DFT results

Compound; Space group; Case; Method; Remark; Result; observed
tetragonal W3B2; P4/mbm; C dopant on a B site, 1 out of 12; r2SCAN+SOC; -; N(E) within ~0.4 eV of EF 0.416 states/eV per atom; -
cubic ordered Mn3Al0.75Ga0.25; Im-3m; -; DFT (PBEsol); -; "calculated density 7.263 g/cm3; mean nearest-neighbour (NN) spacing 2.537 angstrom; cell length a 7.181 angstrom; mean nearest-neighbour (NN) distance of gallium for a coordination number of 12 2.537 angstrom; mean nearest-neighbour (NN) distance of aluminum for a coordination number of 12 2.540 angstrom"; -
tetragonal TiNbO4; I4_1md; -; DFT (r2SCAN); -; mean atomic volume 11.2 Å³/atom; -
orthorhombic TaNb2N3; Imm2; -; hybrid DFT (HSE06); -; N(E) within ~0.4 eV of EF 0.036 states/eV per atom; -
C14 ZrV2; -; -; SOGGA; -; N(E) within ~0.4 eV of EF 1.687 states/eV per atom; -
triclinic BaAgF5; P-1; neutral F vacancy (site 3 of 5), 28-site supercell; DFT (PBEsol); -; net spin magnetisation per cell 1 μB; -
La3Se2S; P-3m1; O substituting for S, 1 in 4; vdW-DF3-opt1; -; N(E) within ~0.4 eV of EF 0.614 states/eV per atom; -
monoclinic SrBi2O4; C2/m; S dopant on an O site (site 2 of 4), with 12.5% sulfur; hybrid DFT (HSE06); -; "calculated largest eigenvalue gap in the neighborhood of the Fermi level 3.230 eV; calculated highest occupied to lowest unoccupied eigenvalue gap 3.230 eV"; -
hexagonal CaY2Cu6; P6/mmm; (10-10) face, t_film = 18.8 Å; HISS; doubtful; N(E) within ~0.2 eV of EF 0.484 states/eV per atom; -
orthorhombic Ba2ZnSi3; Fmmm; neutral Si vacancy (site 1 of 2), 24-atom cell, μi = μi(pure element); hybrid DFT (HSE06); doubtful: it includes the strain energy of another functional's geometry; E_form 2.28 eV; -
rhombohedral ordered Mg0.5Cd0.5Te; R3m; (11-20) face, t_film = 11.4 Å; mBEEF; -; E_vac − E_VBM 5.90 eV; -
rhombohedral TiW6; R-3m; Ta dopant on a Ti site, 1 out of 4; DFT (r2SCAN); -; N(E) within ~0.4 eV of EF 0.407 states/eV per atom; -
tetragonal Sc3ZrSn2; P-4m2; Hf dopant on a Zr site, 1 out of 4; DFT (PBEsol); -; ΔE_sub 0.26 eV; -
tetragonal MgSc2Ir; P4/mmm; (110) face, t_film = 4.4 Å; DFT (r2SCAN); -; N(E) within ~0.2 eV of EF 0.924 states/eV per atom; -
orthorhombic Sc6NiZn5; Cmmm; -; DFT (PBEsol); -; bulk modulus B0 89 GPa; -
trigonal Sn2PtS3Se3; P3m1; Te dopant on a Se site (site 1 of 3), 1 out of 12; DFT (PBEsol); -; calculated highest occupied to lowest unoccupied eigenvalue gap 0.022 eV; -
monoclinic SrSeO3; P2_1/m; -; TASK; -; calculated smallest valence-to-conduction band gap at the same k-point 4.817 eV; -
hexagonal In2AlN3; P6_3mc; neutral Al-on-In antisite defect (site 1 of 2), 48-atom cell, μi = μi(pure element); PET-OMat-S (machine-learned potential); -; E_form -2.95 eV; -
YS2; C2/m; -; DFT (PBEsol); -; mean atomic volume 22.1 Å³/atom; -
orthorhombic NbWMo2Se8; Imm2; neutral Se vacancy (site 3 of 4), 24-site supercell; rVV10; -; N(E) within ~0.4 eV of EF 0.415 states/eV per atom; -
stannite-type Cu2HgSnTe4; -; Mn dopant on a Hg site, 1 out of 4; hybrid DFT (HSE06); -; "calculated largest eigenvalue gap in the neighborhood of the Fermi level 0.294 eV; calculated highest occupied to lowest unoccupied eigenvalue gap 0.294 eV; net spin magnetisation per cell 5 μB; largest atomic spin magnetic moment 4.600 μB"; -
trigonal KRhSe2; P-3m1; (10-10) face, t_film = 9.9 Å; WC; doubtful: it includes the strain energy of another functional's geometry; surface energy 0.61 J/m^2; -
Mn3FePt2Ni6; Pmm2; neutral Mn-on-Pt antisite (next to 1 Fe, 3 Mn and 8 Ni), 24-atom cell, from the pure elements; DFT (PBEsol); -; E_form 1.10 eV; -
Mo4GaGeC2; P-6m2; -; HSEsol; -; N(E) within ~0.4 eV of EF 0.441 states/eV per atom; -
rhombohedral Pt6Zn8Al; R-3; -; DFT (LDA); -; N(E) within ~0.4 eV of EF 0.372 states/eV per atom; -
monoclinic Co2AuAgSn4; P2/m; neutral Co-on-Sn antisite defect (next to 2 Ag, 1 Au, 3 Co and 3 Sn), 32-atom cell, μi = μi(pure element); PET-OMat-S (machine-learned potential); -; E_form 1.76 eV; -
Cd2SeTe; P3m1; neutral Cd-on-Te antisite, 36-atom cell, from the pure elements; hybrid DFT (HSE06); doubtful: it includes the strain energy of another functional's geometry; E_form 3.36 eV; -
YAG (Y3Al5O12); Ia-3d; -; DFT (r2SCAN); -; enthalpy of formation -3.58 eV atom⁻¹; formation enthalpy = -7177 kJ/mol (298 K, calorimetry)
LaRhGa5; P4/mmm; neutral La interstitial, 28-atom cell; hybrid DFT (HSE06); -; N(E) within ~0.4 eV of EF 0.331 states/eV per atom; -
Sc3Ir2Cu; P4/mmm; neutral Sc-on-Ir antisite, 24-atom cell; r2SCAN+SOC; -; N(E) within ~0.4 eV of EF 0.551 states/eV per atom; -
kesterite Cu2ZnGeS4; I-4; Ti dopant on a Zn site, 1 out of 4; PBEsol+DMFT; -; "maximum long-time d-shell magnetic moment in the paramagnetic phase 1.815 μB; largest instantaneous d-shell moment m_inst 2.106 μB"; -
tetragonal Pd2NiAu; P4/mmm; -; MACE-MPA-0 (machine-learned potential); -; enthalpy of formation -0.02 eV atom⁻¹; -